tetragonal strontium niobium lead oxide (Sr2NbPbO6) [P4/mmm], at 12 GPa / DFT-PBE / density of states at the Fermi level 0.063 states/eV per atom
monoclinic BiSbTe3 [P2/m], +2% uniaxial strain along [010] / PBE+D3(BJ) / unit cell dimension a 7.451 angstrom / b-axis lattice constant 4.395 angstrom / c 10.36 angstrom / calculated density 7.160 g/cc / average nearest-neighbour interatomic distance 3.044 angstrom / shortest bond length from Te to its first coordination sphere 2.989 angstrom
fcc iridium [Fm-3m] / DFT (LDA) / average volume per atom 13.8 Å³ per atom [measured: volume = 14.15 Å³/atom (diffraction)]
hexagonal gallium arsenide [P63/mmc] / SevenNet-0 (machine-learned potential) / bulk modulus B0 64 GPa [measured: GaAs (cubic, F-43m): bulk modulus = 75 GPa]
AgZn [P4/mmm] / RPBE / average volume per atom 16.8 Å³ per atom [measured: AgZn (Pm-3m): volume = 15.72 Å³/atom (diffraction)]
orthorhombic strontium zirconium hafnium oxide (Sr2ZrHfO6) [Pmm2] / SCAN (remark: doubtful: it includes the strain energy of another functional's geometry) / ΔHf -3.68 eV atom⁻¹
hexagonal B4N3As [P-6m2] / PBE+D3(BJ) / average volume per atom 11.4 Å³ per atom
monoclinic lithium tantalum niobium oxide (Li2TaNbO6) [C2], +1% uniaxial strain along [010] / MACE-MPA-0+D3(BJ) (machine-learned potential) / total energy per atom referenced to zero strain 0.654 meV/atom / applied uniaxial stress (σ > 0 for tension) 1.722 GPa